First-principles data

Calculations on intermetallic Fe<sub>3</sub>Co<sub>4</sub>PtPd<sub>4</sub> (space group Pmm2, no. 25) (-0.75% (010) biaxial strain) with GGA-PBEsol yield a cell volume per atom of 12.5 A^3/atom. Calculations on SnGe2SiO8 (space group P3m1) with MACE-MPA-0+D3(BJ) (machine-learned potential) yield a cell volume per atom of 22.0 A^3/atom. Calculations on the lithium iodide Li<sub>2</sub>I<sub>3</sub> (space group R-3c, no. 167) (under 4 GPa pressure) with GGA-PBEsol yield a cell volume per atom of 24.8 A^3/atom. Calculations on rock-salt NaCl (space group Fm-3m) with r²SCAN yield a cell volume per atom of 21.8 A^3/atom. When NaCl (Fm-3m) is measured, the volume is 22.19 Å³/atom (diffraction). Calculations on Li<sub>2</sub>TaSbO<sub>6</sub> (space group R-3, no. 148) with SevenNet-l3i5 (machine-learned potential) yield a cell volume per atom of 10.9 A^3/atom. With GFN1-xTB (tight binding), we obtain for ordered In<sub>0.75</sub>Ga<sub>0.25</sub>N (space group Pm, no. 6) (-2% (001) biaxial strain) a cell volume per atom of 15.8 A^3/atom. With GGA-PBE, we obtain for L12 TaIr<sub>3</sub> a cell volume per atom of 15.1 A^3/atom. As measured, it has a volume of 14.67 Å³/atom (diffraction). With PET-MAD-S 1.6 (machine-learned potential), we obtain for ordered Al<sub>0.5</sub>In<sub>0.5</sub>GaO<sub>3</sub> (space group P-3m1, no. 164) (+1% (0001) biaxial strain) a cell volume per atom of 10.8 A^3/atom.